First-principles data

compound; space group; system; functional; remark; result; observed
ilmenite nickel titanium oxide; -; -; PBEsol; not the ground state; largest single-site spin moment (m_max) 1.506 Bohr magnetons; ordered moment = 2.25 μB (powder, for Ni, neutron diffraction)
tetragonal MnAu2; I4/mmm; -; r²SCAN; doubtful; mean Fermi velocity ⟨vF⟩ 8.643 10⁵ m/s; -
AgLaYAl; F-43m; -; PBEsol; -; Debye temperature derived from elastic moduli 212.8 K; -
H5NBr2; Imm2; on the lattice of H5NCl2; vdW-DF3-opt1; without LO-TO splitting; top zone-centre optical mode 3183 cm⁻¹; -